La2Ir3GaSi4 in P-4m2 | r²SCAN | E_form -0.9 eV/atom
V₄S₅Se₂Te in P3m1, trigonal | r²SCAN+D3(BJ) | atomic volume 19 Å3/atom
phosphorus in R3̄m, rhombohedral, C2/m before relaxation | vdW-DF3-opt2 | electronic density of states near the Fermi level (within about 0.2 eV) 0.151 states/eV per atom | average electron speed at the Fermi level 6.070 10⁵ m/s | ΔE relative to R3̄m 0.00 meV atom⁻¹
C₅H₉NO₃S in P1, triclinic, 4.5 GPa | r²SCAN+D3(BJ) | atomic volume 8 Å3/atom [experiment: C5H9NO3S (P1) at ambient pressure: volume = 9.70 Å³/atom (298 K, diffraction)]
Ti6MoFe in I4/mmm, +0.75% uniaxial strain along [001] | PBEsol | atomic volume 15 Å3/atom
Al3Se2 in R-3m | PBEsol | atomic volume 19 Å3/atom
Ca2HfTiO6 in I4/m, at 6 GPa | PET-MAD-S 1.6+D3(BJ) (machine-learned potential) | atomic volume 12 Å3/atom
C₁₆H₁₂N₈Se₂ in P1̄, triclinic | rVV10 | calculated band gap 1.8 eV